First-principles data

Formula, Symmetry, System, experiment, Method, Remark, Result
orthorhombic W2MoCo3, Pmm2, at 1.5 GPa, -, DFT-r2SCAN, -, DOS within ~0.2 eV of EF 1.076 states/eV per atom
tetragonal AgIn3Sb2Te2, P-4m2, -, -, DFT-r2SCAN, without LO-TO splitting, highest phonon wavenumber at q = 0 (without LO–TO splitting) 181 cm^-1
tetragonal YPt2Sn2, I4/mmm, -, -, DFT-HSE06, doubtful: it includes the strain energy of another functional's geometry, ΔEf -0.79 eV/atom
monoclinic LaYH2I4, C2/m, -, -, PET-OMat-S+D3(BJ) (machine-learned potential), without LO-TO splitting, highest phonon wavenumber at q = 0 (without LO–TO splitting) 968 cm^-1
C15 ZrMo2, -, -, "longitudinal speed of sound = 5733 m/s (C15 Laves, polycrystal, sample with 5% Mo, 0.7% porosity, ultrasonic pulse-echo), transverse speed of sound = 2.762 km/s (polycrystal, 99.3% dense, ultrasonic)", DFT-PBEsol, -, Poisson's ratio (Hill) 0.365; polycrystalline longitudinal sound velocity 5.671 km/s; S-wave velocity of the polycrystalline material 2.611 km/s; Debye characteristic temperature from elastic data 335.2 K
rhombohedral RbCeS2, R-3m, applied [11-20]–[0001] shear of +6.75%, -, B3PW91, -, max. atomic spin moment ms 0.982 Bohr magnetons
monoclinic ordered RuSi0.5Ge0.5, P21, constrained to the Fe2SiGe lattice, -, DFT-PBEsol, -, average nearest-neighbor distance ⟨dNN⟩ 2.331 Å; average distance from the Ru site to its 13 nearest neighbors 2.579 Å
rhombohedral In5N3As2, R3m, -, -, DFT-PBEsol, -, D_calc 6.391 g/cm^3; average nearest-neighbor distance ⟨dNN⟩ 2.282 Å; unit cell dimension a 3.780 Å; length of lattice vector c 48.24 Å; mean radius of the first coordination shell around the indium site 2.313 Å
TiMo2, Fd-3m, -, -, MACE-MPA-0 (machine-learned potential), -, cell volume per atom 16.7 Å3/atom
AgNaIn2Te4, I-4, -, -, PET-OMat-S+D3(BJ) (machine-learned potential), -, lowest ω_opt(Γ) (< 0 if imaginary) 17.01 cm^-1
La5Ag4Zn, P4/mmm, -, -, AM05, -, DOS within ~0.2 eV of EF 1.106 states/eV per atom
Ti2Si, I4/mcm, -, -, LDA (VWN), -, DOS within ~0.2 eV of EF 0.538 states/eV per atom
Cu2HgGeSTe3, Cm, -, -, MACE-MPA-0 (machine-learned potential), -, modulus of rigidity (Hill average) 16.43 GPa; Hill-averaged Young's modulus 43.68 GPa; Poisson's ratio (Hill) 0.329; polycrystalline longitudinal sound velocity 3.234 km/s; S-wave velocity of the polycrystalline material 1.632 km/s; Debye characteristic temperature from elastic data 180.7 K
Ir3Ni, R-3m, -, -, DFT-PBEsol, -, net magnetic moment μ 0.03 μ_B/atom
Ti4Co3IrP4, P-43m, -, -, PET-OMat-S (machine-learned potential), without LO-TO splitting, highest phonon wavenumber at q = 0 (without LO–TO splitting) 410 cm^-1
α-molybdenum monoboride, -, uniaxial strain ε = +1% along [001], -, HSEsol, -, "DOS within ~0.2 eV of EF 0.262 states/eV per atom; elastic strain energy 1.627 meV per atom; uniaxial stress (+ tensile, − compressive) 5.277 GPa"
tetragonal TbCuAs2, P4/nmm, -0.75% equibiaxial strain in (001), -, DFT-r2SCAN, -, net magnetic moment μ 1.52 μ_B/atom
cubic TiNb4Mo, F-43m, -, -, PET-OMat-S (machine-learned potential), -, cell volume per atom 18.6 Å3/atom
UPdAs2, P4/nmm, -, -, DFT-HSE06, doubtful, ΔEf -1.04 eV/atom
monoclinic Cu2ZnSiS3Te, Cm, "Cm ordering, 50% unlike pairs", -, DFT-PBEsol, -, cell volume per atom 19.5 Å3/atom
Mg2HgZn2Te5, I-4m2, -, -, DFT-PBEsol, -, modulus of rigidity (Hill average) 15.79 GPa; Hill-averaged Young's modulus 42.15 GPa; second-order elastic constant C11 68.51 GPa; second-order elastic constant C12 22.76 GPa; second-order elastic constant C13 35.83 GPa
"beta-uranium(V,VI) oxide", -, -, -, DFT-r2SCAN, -, max. atomic spin moment ms 0.877 Bohr magnetons; energy per atom referenced to the Cmmm structure -5.65 meV per atom
CuTe, P42/mnm, -, -, DFT-PBEsol, -, theoretical VBM–CBM gap 0.00 eV
monoclinic Y3ScPt4Ag4, Cm, uniaxial strain ε = +1.2% along [100], -, DFT-r2SCAN, -, theoretical VBM–CBM gap 0.00 eV
monoclinic K2TiBr4I2, C2/m, at 3 GPa, -, DFT-HSE06, -, theoretical minimum direct band gap 2.158 eV; median optical excitation energy 6.754 eV
tetragonal Mo3Ru4Ti, I4/mmm, -, -, DFT-r2SCAN, -, second-order elastic constant C33 367.9 GPa; second-order elastic constant C44 95.05 GPa; Poisson's ratio (Hill) 0.358; polycrystalline longitudinal sound velocity 6.020 km/s; S-wave velocity of the polycrystalline material 2.833 km/s; Debye characteristic temperature from elastic data 387.6 K
WSeBr2I2, P1, -, -, r2SCAN+rVV10, doubtful, orientationally averaged effective hole mass (harmonic average) 1.467 m_e
cubic BaCaRuBO6, F-43m, -, -, DFT-r2SCAN, not the ground state, cell volume per atom 10.6 Å3/atom
hexagonal Ti2TaC, P63/mmc, at 5 GPa, -, DFT-HSE06, -, cell volume per atom 13.8 Å3/atom
Ga5AlN3As3, Cm, -, -, DFT-PBEsol, -, ΔEf -0.29 eV/atom
hexagonal RuAl3, P63/mmc, -, -, r2SCAN+rVV10, -, DOS within ~0.2 eV of EF 0.243 states/eV per atom
Mg2FeH6, Fm-3m, -, -, SCAN, -, theoretical VBM–CBM gap 2.75 eV